{"compound": "gamma-In2Se3", "space_group": "P61", "method": "r2SCAN with independent particles and HSE06's gap, where absorption reaches 1 per μm", "photon energy at which the absorption coefficient reaches 1 μm⁻¹ [eV]": 2.10}
{"compound": "InO(OH)", "space_group": "Pmn21", "experiment": "optical gap = 3.7 eV (at an unstated temperature, by diffuse reflectance, on a powder)", "method": "HSE06", "computed lowest direct bandgap [eV]": 3.53}
{"compound": "Sc3As2Se", "space_group": "No. 71", "method": "G0W0 from r2SCAN", "G0W0 quasiparticle lifetime of electrons 2 eV above the Fermi level [fs]": 3.8, "G0W0 electron inelastic mean free path at 2 eV [nm]": 0.8, "G0W0 electron inelastic mean free path at 5 eV [nm]": 0.7, "G0W0 quasiparticle lifetime of holes 2 eV below the Fermi level [fs]": 16.4, "inelastic mean free path (IMFP) of 2 eV holes from G₀W₀ [nm]": 6.7}
{"compound": "MgNb4VO12", "space_group": "No. 1", "method": "r2SCAN+U", "crystallographic density D_x [g cm⁻³]": 4.87, "E_hull (compound itself excluded from the hull) [meV atom⁻¹]": 65}
{"compound": "Co3Ga2Ge(100) surface", "space_group": "No. 65", "method": "r2SCAN", "specific surface energy [J m-2]": 1.35}
{"compound": "NbNi2B2", "space_group": "No. 12", "method": "r2SCAN", "magnetization M [Bohr magnetons per atom]": 0.00}
{"compound": "TiTc", "space_group": "No. 221", "experiment": "volume = 15.04 Å³/atom (diffraction)", "method": "r2SCAN", "mean atomic volume [Å^3/atom]": 14.8}
{"compound": "Sr2SnBi2", "space_group": "Cmc21", "method": "r2SCAN+rVV10", "mean atomic volume [Å^3/atom]": 35.9}
{"compound": "MAX-phase Zr2InN", "system": "element: In", "method": "r2SCAN, harmonic", "1D u_rms(In) at 298 K (r2SCAN) [Å]": 0.085}
{"compound": "BiSc6Se5", "space_group": "C2/m", "method": "r2SCAN", "intraband plasma energy at the r2SCAN level [eV]": 3.42, "line resistivity at 8 nm linewidth and 300 K (square cross-section, r2SCAN) [μΩ-cm]": 86.9, "electrical resistivity due to phonon scattering at 77 K, calculated with Ziman's formula and the r2SCAN functional [μΩ-cm]": 13.79, "Drude mean free time of electrons at 300 K from the r2SCAN functional [fs]": 5.5, "r2SCAN phonon-limited TCR at 300 K [% per K]": 0.353, "resistivity anisotropy ρ_max/ρ_min": 1.54}
{"compound": "CoAs2", "space_group": "P21/c", "system": "(100) surface, no spin", "method": "r2SCAN", "specific surface energy [J m-2]": 1.10}
{"compound": "hexagonal divanadium nitride", "method": "PBEsol", "ρ(300 K) for 8 nm × 8 nm wire [μΩ-cm]": 32.8}
{"compound": "Y3As2Se", "space_group": "No. 71", "method": "r2SCAN with the coupling to phonons", "linear specific heat coefficient at the r2SCAN level [mJ/(mol K²)]": 4.37}
{"compound": "BaTm2NiO5", "space_group": "Immm", "method": "r2SCAN+U", "remark": "4f moments left out", "maximum local magnetic moment [μB]": 1.60, "saturation magnetization [T]": 0.00, "magnetic energy difference ΔE = E_other − E_FM (lowest-energy other order) [meV per magnetic atom]": -61}
{"compound": "Li2SiO3 (lithium metasilicate)", "space_group": "No. 36", "experiment": "refractive index = 1.584 (at 589 nm, least principal value)", "method": "PBE0, of the electrons alone, at long wavelengths", "double refraction": 0.021, "refractive index n": 1.584}
{"compound": "LaHg2Bi", "space_group": "No. 225", "method": "PBEsol", "magnetization M [Bohr magnetons per atom]": 0.00}
{"compound": "double perovskite Ba2YSbO6", "method": "HSE06", "computed bandgap energy [eV]": 5.83}
{"compound": "V7W", "space_group": "No. 229", "method": "r2SCAN", "magnetization M [Bohr magnetons per atom]": 0.00}
{"compound": "TmFe5B2", "space_group": "No. 71", "method": "r2SCAN, from the optical spectrum", "Drude plasma frequency [eV]": 4.23}
{"compound": "CdGa4P4S", "space_group": "R3m", "method": "BSE on r2SCAN", "S K-edge XLD [Mb]": 0.20, "Bethe-Salpeter exciton binding energy E_b of the first S 1s absorption peak [eV]": -1.7}
{"compound": "Ca2Co(SO3)3", "space_group": "No. 2", "method": "r2SCAN+U", "crystallographic density D_x [g cm⁻³]": 3.17, "E_hull (compound itself excluded from the hull) [meV atom⁻¹]": 158}
{"compound": "AgCdInSe3", "space_group": "No. 8", "method": "HSE06 with spin-orbit coupling where it matters, averaged at 300 K, over all directions", "⟨m_h*⟩ (HSE06) [mₑ]": 0.53}
{"compound": "TiSi2O6", "space_group": "No. 15", "method": "Boltzmann equation in r2SCAN", "wave-like tunneling fraction of the lattice thermal conductivity at 300 K from the Boltzmann transport equation with r2SCAN [%]": 4.30, "max/min LTC anisotropy at 300 K (DFT-r2SCAN + BTE)": 1.61, "300 K lattice thermal conductivity (LTC) in the lowest-κ direction from r2SCAN Boltzmann transport calculations [W/m·K]": 8.74, "mean fractional phonon linewidth at T = 300 K from r²SCAN Boltzmann transport calculations [%]": 1.19, "isotropic average of the lattice thermal conductivity tensor at 300 K (Boltzmann transport, r2SCAN meta-GGA) [W/m·K]": 10.62, "mean phonon thermal conductivity κ_ph at 300 K and 20 nm grain size calculated with the r2SCAN functional [W/m·K]": 4.73}
{"compound": "Tc2Al", "space_group": "No. 139", "method": "r2SCAN", "bulk modulus K [GPa]": 244}